Simulation summary

PtRe6Zr2 (Immm) was studied in r2SCAN meta-GGA, where its volume equals 16.2 Å³ per atom.

Within r2SCAN meta-GGA, PtTe3Y4 (Pm-3m) is found to have a volume of 28.1 Å³ per atom.

Within r²SCAN+rVV10, calcium tetrafluoroborate (I4/m) is found to have a volume of 13.8 Å³ per atom. Measurements on Ca(BF4)2 (Pbca) find a volume of 12.56 Å³/atom (diffraction).

Within r2SCAN meta-GGA, antiperovskite AlCHo3 is found to have a volume of 22.7 Å³ per atom.

Ga2Si2Sr (I4/mmm) was studied in r2SCAN meta-GGA, where its volume equals 20.4 Å³ per atom.

Within r²SCAN+U, Tl2NiMnO6 (R3) is found to have a volume of 11.2 Å³ per atom.

Within r2SCAN meta-GGA, CNTi2 (P4/mmm) is found to have a volume of 9.8 Å³ per atom.

Ga2NbZr3 (P-3m1) was studied in r2SCAN meta-GGA, where its volume equals 19.1 Å³ per atom.

BaCaHg (I4mm) was studied in r2SCAN meta-GGA, where its volume equals 37.9 Å³ per atom.

Within r²SCAN+rVV10, KBaInBr4 (I212121) is found to have a volume of 33.1 Å³ per atom.

Within r2SCAN meta-GGA, Au2BiCa2Sb (P3m1) is found to have a volume of 25.4 Å³ per atom.

Br2CsCu (P4/nmm) was studied in r²SCAN+rVV10, where its volume equals 30.6 Å³ per atom.

Within r²SCAN+rVV10, sulvanite copper niobium sulfide (P-43m) is found to have a volume of 20.1 Å³ per atom. In experiments on it, the volume is 20.80 Å³/atom (294 K, diffraction).

Within r2SCAN meta-GGA, B2 ZrRu (Pm-3m) is found to have a volume of 17.3 Å³ per atom. As measured, it has a volume of 17.21 Å³/atom (diffraction).

BNSc3 (I4mm) was studied in r2SCAN meta-GGA, where its volume equals 15.6 Å³ per atom.

Within r2SCAN meta-GGA, RaAuSi (P-6m2) is found to have a volume of 28.7 Å³ per atom.

Within r2SCAN meta-GGA, BaBr6O2U (P1) is found to have a volume of 33.5 Å³ per atom.

lutetium oxyiodide (P4/nmm) was studied in optB86b-vdW, where its volume equals 22.7 Å³ per atom. Experimentally, it has a volume of 22.80 Å³/atom (293 K, diffraction).

Ba3Cd2Sb4 (C2/m) was studied in r²SCAN+rVV10, where its volume equals 34.8 Å³ per atom. Experiment gives it a volume of 34.31 Å³/atom (120 K, diffraction).

Within r2SCAN meta-GGA, YNi2 (I4/mmm) is found to have a volume of 16.5 Å³ per atom. In the lab, YNi2 (Fd-3m) shows a volume of 15.04 Å³/atom (diffraction).

Within DFT (PBEsol), MoBeB (P63/mmc) is found to have a volume of 9.2 Å³ per atom.

GaGe2ScY4 (Cmcm) was studied in r2SCAN meta-GGA, where its volume equals 24.7 Å³ per atom.

Within HSE06 hybrid DFT, stishovite (SiO2) (P42/mnm) is found to have a volume of 7.8 Å³ per atom. In the lab, SiO2 (P42/mnm) shows a volume of 7.76 Å³/atom (diffraction).

BaBi2CaLi2 (P-3m1) was studied in r²SCAN+rVV10, where its volume equals 29.0 Å³ per atom.

Within r2SCAN meta-GGA, O11SrTa2V2 (Cm) is found to have a volume of 14.8 Å³ per atom.

Within r2SCAN meta-GGA, BaIr2 (Fd-3m) is found to have a volume of 20.4 Å³ per atom.

sodium dithiophosphate (Pnma) was studied in r2SCAN meta-GGA, where its volume equals 18.2 Å³ per atom. In experiments on Na3PO2S2 (Pbca), the volume is 18.17 Å³/atom (diffraction).

ammonia gallane (Cmc21) was studied in HSE06+D3, where its volume equals 9.7 Å³ per atom.

Within r²SCAN+rVV10, AgBaFSe (P4/nmm) is found to have a volume of 22.0 Å³ per atom.

CaZn3O4 (Pm) was studied in r2SCAN meta-GGA, where its volume equals 13.0 Å³ per atom.

Cs2TlScI6 (Fm-3m) was studied in r2SCAN meta-GGA, where its volume equals 48.2 Å³ per atom.

Within r2SCAN meta-GGA, barium monosilicide (Cmcm) is found to have a volume of 31.6 Å³ per atom. In experiments on it, the volume is 30.97 Å³/atom (diffraction).